{"formula": "MoRu₂Cu", "sg": "No. 123", "xc": "HISS", "electronic density of states near the Fermi level (within about 0.2 eV) [states/eV per atom]": 0.307, "Fermi-surface average of vF [10⁵ m/s]": 6.146}
{"formula": "CaCd2La", "sg": "Fm-3m", "xc": "LDA (VWN)", "electronic density of states near the Fermi level (within about 0.2 eV) [states/eV per atom]": 0.729, "Fermi-surface average of vF [10⁵ m/s]": 4.477}
{"formula": "BaNi₂P₂", "sg": "No. 139", "case": "+3.6% (001) biaxial strain, out-of-plane dimension fixed", "xc": "HSE12", "remark": "doubtful: it relaxed to a cell whose proportions differ from the given one's by over 8%", "electronic density of states near the Fermi level (within about 0.2 eV) [states/eV per atom]": 0.445, "energy relative to the unstrained structure [meV per atom]": 28.85, "avg. in-plane stress (+ = tension) [GPa]": 5.848}
{"formula": "Ti₂CSi", "sg": "No. 194", "case": "+1.5% (0001) biaxial strain", "xc": "r2SCAN", "remark": "doubtful", "electronic density of states near the Fermi level (within about 0.2 eV) [states/eV per atom]": 0.380}
{"formula": "Hf₂TaSe₄Te₂", "sg": "No. 156", "case": "ε_[11̄00] = -1%, uniaxial", "xc": "r2SCAN+D3(BJ)", "electronic density of states near the Fermi level (within about 0.2 eV) [states/eV per atom]": 0.350, "energy relative to the unstrained structure [meV per atom]": 0.785, "uniaxial stress (tension positive) [GPa]": -0.991}
{"formula": "ZnScZr2", "sg": "P4mm", "case": "on the lattice of MgScZr2", "xc": "HSE06", "electronic density of states near the Fermi level (within about 0.2 eV) [states/eV per atom]": 0.895, "Fermi-surface average of vF [10⁵ m/s]": 2.372}
{"formula": "V₄NiPd", "sg": "No. 65", "case": "+1.5% (001) biaxial strain", "xc": "rMS-RPBEl", "electronic density of states near the Fermi level (within about 0.2 eV) [states/eV per atom]": 1.046}
{"formula": "In2AlP2Bi", "sg": "P-3m1", "xc": "LDA", "electronic density of states near the Fermi level (within about 0.2 eV) [states/eV per atom]": 0.362}
{"formula": "AuPt", "sg": "No. 59", "xc": "vdW-DF3-opt1", "electronic density of states near the Fermi level (within about 0.2 eV) [states/eV per atom]": 0.959, "Fermi-surface average of vF [10⁵ m/s]": 3.609}
{"formula": "Cu₃In₄", "sg": "No. 166", "xc": "rev-vdW-DF2", "electronic density of states near the Fermi level (within about 0.2 eV) [states/eV per atom]": 0.332}
{"formula": "VNi₅", "sg": "No. 65", "xc": "PBEsol+SOC", "electronic density of states near the Fermi level (within about 0.2 eV) [states/eV per atom]": 1.075}
{"formula": "CaCuZn", "sg": "No. 74", "xc": "LDA", "electronic density of states near the Fermi level (within about 0.2 eV) [states/eV per atom]": 0.568}
{"formula": "TaMoCN", "sg": "No. 44", "xc": "HSE06", "electronic density of states near the Fermi level (within about 0.2 eV) [states/eV per atom]": 0.040}
{"formula": "fcc Ir", "sg": "Fm-3m", "case": "-0.8% uniaxial strain along [110]", "xc": "PBEsol", "electronic density of states near the Fermi level (within about 0.2 eV) [states/eV per atom]": 0.891, "Fermi-surface average of vF [10⁵ m/s]": 8.044, "unscreened plasma energy averaged over polarisation directions [eV]": 10.80, "ρ × λ (directional average) [10⁻¹⁶ Ω m²]": 3.667, "energy relative to the unstrained structure [meV per atom]": 1.806, "uniaxial stress (tension positive) [GPa]": -5.253, "measured": "Ir (Fm-3m): product of resistivity and mean free path 3.8 10⁻¹⁶ Ω m² (film, 295 K, by Fuchs' model, Fuchs-Sondheimer fit of resistivity against thickness)"}
{"formula": "La₂GeSi", "sg": "No. 38", "xc": "PBEsol", "electronic density of states near the Fermi level (within about 0.2 eV) [states/eV per atom]": 0.889, "Fermi-surface average of vF [10⁵ m/s]": 3.074, "G_VRH [GPa]": 40.11, "VRH-averaged elastic modulus E [GPa]": 100.9, "unscreened plasma energy averaged over polarisation directions [eV]": 3.305, "ρ × λ (directional average) [10⁻¹⁶ Ω m²]": 16.66}
{"formula": "Ir5Ru3", "sg": "P4/mmm", "xc": "BEEF-vdW", "remark": "doubtful", "electronic density of states near the Fermi level (within about 0.2 eV) [states/eV per atom]": 0.976}
{"formula": "BaCu₄As₂", "sg": "No. 65", "case": "+2.4% (100) biaxial strain", "xc": "MS-PBEl", "electronic density of states near the Fermi level (within about 0.2 eV) [states/eV per atom]": 0.354}
{"formula": "VAl", "sg": "No. 166", "xc": "LDA", "electronic density of states near the Fermi level (within about 0.2 eV) [states/eV per atom]": 1.010, "Fermi-surface average of vF [10⁵ m/s]": 3.074}
{"formula": "VRu2Cd", "sg": "Fm-3m", "case": "at 10 GPa", "xc": "r2SCAN", "electronic density of states near the Fermi level (within about 0.2 eV) [states/eV per atom]": 1.006, "Fermi-surface average of vF [10⁵ m/s]": 2.898}
{"formula": "SrAgSi₃", "sg": "No. 107", "case": "+1.2% (110) biaxial strain", "xc": "PBEsol", "electronic density of states near the Fermi level (within about 0.2 eV) [states/eV per atom]": 0.234, "energy relative to the unstrained structure [meV per atom]": 2.090, "avg. in-plane stress (+ = tension) [GPa]": 1.464}
{"formula": "ZrTiAu", "sg": "I4mm", "xc": "LDA", "remark": "doubtful: the average over energy may be far from the value at the Fermi level itself, and can even change the other way", "electronic density of states near the Fermi level (within about 0.2 eV) [states/eV per atom]": 0.644}
{"formula": "ZrZnBi", "sg": "No. 139", "xc": "HISS+SOC", "electronic density of states near the Fermi level (within about 0.2 eV) [states/eV per atom]": 0.402}
{"formula": "W₂TiSiC₄", "sg": "No. 156", "case": "-1% (0001) biaxial strain", "xc": "HISS", "electronic density of states near the Fermi level (within about 0.2 eV) [states/eV per atom]": 0.321, "energy relative to the unstrained structure [meV per atom]": 3.019, "avg. in-plane stress (+ = tension) [GPa]": -3.998}
{"formula": "WNb₂S₂Se₄", "sg": "No. 156", "xc": "r2SCAN+rVV10+SOC", "electronic density of states near the Fermi level (within about 0.2 eV) [states/eV per atom]": 0.522}
{"formula": "CaPtSiGe2", "sg": "I4mm", "xc": "MS2", "electronic density of states near the Fermi level (within about 0.2 eV) [states/eV per atom]": 0.321}
{"formula": "LaZrAg₂Sb₂", "sg": "No. 164", "xc": "r2SCAN+SOC", "electronic density of states near the Fermi level (within about 0.2 eV) [states/eV per atom]": 0.490}
{"formula": "Cd₅S₂Se₂Te", "sg": "No. 160", "xc": "PBEsol", "electronic density of states near the Fermi level (within about 0.2 eV) [states/eV per atom]": 0.157}
{"formula": "PtSeTe", "sg": "No. 156", "xc": "LDA", "electronic density of states near the Fermi level (within about 0.2 eV) [states/eV per atom]": 0.350, "Fermi-surface average of vF [10⁵ m/s]": 4.869}
{"formula": "HfTi2Te6", "sg": "P-31m", "xc": "LDA", "electronic density of states near the Fermi level (within about 0.2 eV) [states/eV per atom]": 0.492}
{"formula": "Ba₄O₃F", "sg": "No. 221", "xc": "HISS", "electronic density of states near the Fermi level (within about 0.2 eV) [states/eV per atom]": 0.211}
{"formula": "CaPtSn", "sg": "No. 129", "xc": "r2SCAN", "electronic density of states near the Fermi level (within about 0.2 eV) [states/eV per atom]": 0.555}
{"formula": "Mg₂AuAg", "sg": "No. 123", "xc": "LDA", "electronic density of states near the Fermi level (within about 0.2 eV) [states/eV per atom]": 0.284, "Fermi-surface average of vF [10⁵ m/s]": 11.78, "unscreened plasma energy averaged over polarisation directions [eV]": 8.199, "unscreened plasma frequency along c [eV]": 8.181, "ρ × λ (directional average) [10⁻¹⁶ Ω m²]": 9.470, "ab-plane ρ × λ [10⁻¹⁶ Ω m²]": 9.552}